With PBEsol, we obtain for monoclinic Ca$_{3}$Mg$_{3}$N$_{4}$ (C2) a frequency of the highest optical mode at Γ in the computed cell of 505.1 cm⁻¹.
With optB86b-vdW, we obtain for Cr3Si-type Nb$_{3}$Si a V/N of 17 Å^3/atom. Measurements on Nb3Si (Pm-3m) find a volume of 18.79 Å³/atom (diffraction).